Computed values

1. Mo1 Se3 Te1 W1 (Pmn2₁), freestanding sheet, 2-layer: HSE06@PBE (remark: doubtful) EA 3.96 eV
2. TlVO3 (Pbcm), H substituting for O (site 3 of 3), 1 in 24: r2SCAN meta-GGA (remark: doubtful: it includes the strain energy of another functional's geometry) substitution energy E_sub 3.78 eV
3. Al1 N1 O4 (P2₁): GGA-PBEsol unit cell dimension a 4.441 Å, b-axis lattice constant 7.621 Å, c-axis length 4.504 Å, crystal density 2.618 g/cc, avg. NN distance r_NN 1.431 Å, conventional unit cell angle β 119.1 °
4. Mg1 Sb2 Sn1 (R3m), neutral Sn-site vacancy, 28-atom supercell, elemental reference states: DFT-LDA (remark: doubtful: it includes the strain energy of another functional's geometry) E_form 1.37 eV
5. rocksalt common salt: DFT-LDA G_H 17.98 GPa, VRH-averaged elastic modulus E 45.40 GPa, C11 69.96 GPa, C12 12.75 GPa, C44 13.06 GPa, Hill-averaged Poisson ratio 0.262 [measured: shear modulus = 14.7 GPa (295 K, Voigt-Reuss-Hill average of measured elastic constants), Young's modulus = 40 GPa (rock salt), C11 = 48.7 GPa (single crystal, 298 K, adiabatic), C12 = 12.88 GPa (NaCl type, single crystal, 300 K), C44 = 12.6 GPa (rocksalt, single crystal, adiabatic), Poisson's ratio = 0.26 (single crystal, 300 K, isotropic average of handbook single-crystal elastic constants)]
6. Ag1 Pb4 (Ccce): SevenNet-l3i5 (machine-learned potential) (remark: doubtful: it relaxed to a cell whose proportions differ from the given one's by over 8%) cell volume per atom 29.7 Å^3/atom
7. Al4 As1 P2 Sb1 (R3m), (112̄0) slab, 8.1 Å thick film: HSE06 hybrid DFT calculated minimum direct band gap 1.899 eV
8. Ta₂O₅ (ditantalum pentoxide) (Cmmm), N replacing O (site 1 of 3), 10% N doping: GGA-PBEsol unit cell dimension a 3.839 Å, b-axis lattice constant 13.03 Å, c-axis length 3.866 Å, average distance from the dopant site to its 2 nearest neighbors 1.995 Å, volume change per atom -0.360 %
9. Al1 Cu3 (P2₁/m): PBE+D3 (remark: doubtful: it includes the strain energy of another functional's geometry) ΔE_f -0.13 eV/atom [measured: Al1 Cu3 (phase not stated): formation enthalpy = -16.8 kcal/mol, or -0.182 eV/atom (298 K)]
10. CdI2-type stannic selenide, freestanding sheet, 2-layer: DFT-LDA EA 5.52 eV [measured: SnSe2 (P-3m1): electron affinity = 5.18 eV (n-type)]
11. stishovite (SiO2) (P42/mnm), (110) surface, 12.0 Å film: HSE06@PBE calculated minimum direct band gap 5.912 eV [measured: bulk SiO2 (P42/mnm): optical gap = 8.75 eV (single crystal, 290 K, optical absorption threshold)]
12. PdNiSi2 (Pmc21): GGA-PBE electronic DOS in a window of about ±0.4 eV centered on the Fermi energy 0.272 states/eV per atom
13. Cu1 Os1 Zr2 (P4/mmm): GGA-PBE unit cell dimension a 3.259 Å, c-axis length 6.631 Å
14. chalcopyrite CuGaSe2 (I-42d), (110) surface, 3.9 Å film: DFT-LDA γ_surf 0.48 J/m^2
15. CdZnO2 (P3m1), N substituting for O (next to 1 Cd and 3 Zn), 5.56% N: GGA-PBE unit cell dimension a 3.446 Å, c-axis length 5.661 Å, average distance from the dopant site to its 4 nearest neighbors 2.071 Å, volume change per atom -0.061 %
16. PtSeTe (P-3m1): PET-OMAD-S (machine-learned potential) ΔE_f -0.38 eV/atom
17. As1 Ga4 P2 Sb1 (R3m), (112̄0) slab, 4.1 Å thick film: GGA-PBE γ_surf 0.40 J/m^2
18. Sr₂TiO₄ (distrontium titanate) (Immm), neutral Sr-site vacancy, -0.75% biaxial strain in the (100) plane, 35-atom supercell: WC total spin magnetic moment of the cell 2 μ_B, highest spin moment of any atom 0.192 μ_B
19. Ba3In2Sb4 (C2/m): RPBE electronic DOS in a window of about ±0.4 eV centered on the Fermi energy 0.202 states/eV per atom
20. IrO₂ (iridium(IV) oxide) (P4₂/mnm), N replacing O, on 1 of 16 sublattice sites: rev-vdW-DF2 (remark: doubtful: it includes the strain energy of another functional's geometry) substitution energy E_sub 1.86 eV
21. BaMn2P2 (I4/mmm), (101) surface, 7.3 Å film: GGA-PBE avg. NN distance r_NN 2.442 Å, film thickness (nucleus to nucleus) 6.129 Å, shortest interatomic distance d_min 2.241 Å
22. Cr1 N5 Ti3 Zr1 (Cm): optB86b-vdW (remark: doubtful: the k-mesh, or the interpolation on it, may be too coarse) electronic DOS in a window of about ±0.4 eV centered on the Fermi energy 0.463 states/eV per atom
23. O8 Sn3 W1 (Pmmm), Ga replacing Sn (site 1 of 3), 16.7% Ga doping: GGA-PBEsol unit cell dimension a 3.143 Å, b-axis lattice constant 6.681 Å, c-axis length 6.740 Å, average distance from the dopant site to its 6 nearest neighbors 2.015 Å, volume change per atom -3.691 %
24. B27 titanium monosilicide, (1 0 0) slab, 16.1 Å thick film: GGA-PBE work function Φ 2.92 eV
25. Cd1 Mg1 O3 Zn1 (Cmc2₁): GGA-PBE unit cell dimension a 3.401 Å, b-axis lattice constant 18.11 Å, c-axis length 5.312 Å
26. SrCO₃ (strontium carbonate) (Pnma), (1 1 0) slab, 11.2 Å thick film: SevenNet-l3i5 (machine-learned potential) γ_surf 0.54 J/m^2
27. Cl1 O17 Y12 (P1̄): r2SCAN meta-GGA calculated largest gap near E_F 4.203 eV, calculated HOMO-LUMO energy gap ΔE_HL 0.000 eV
28. CaAl2C2 (P2/m): GGA-PBEsol (remark: doubtful: it includes the strain energy of another functional's geometry) ΔE_f 0.20 eV/atom
29. Cd5 Se1 Te5 Zn1 (P3m1), Sb replacing Te (site 4 of 5), on 1 of 15 sublattice sites: AM05 (remark: doubtful: the moment doesn't fit the electron count, so bands are partly filled on this k-mesh) total spin magnetic moment of the cell 0.548 μ_B, highest spin moment of any atom 0.181 μ_B
30. Co1 Fe3 Ni2 (C2/m): MEAM (force field) (remark: doubtful: it relaxed to a cell whose proportions differ from the given one's by over 8%) cell volume per atom 11.5 Å^3/atom
31. InGa3Se4 (P3m1), neutral Se vacancy (site 2 of 4), 32-atom cell, from the pure elements: optB88-vdW (remark: doubtful: it includes the strain energy of another functional's geometry) E_form 2.82 eV
32. rocksalt scandium(III) nitride (Fm3̄m), (0 0 1) slab, 6.8 Å thick film: GGA-PBEsol EA 3.48 eV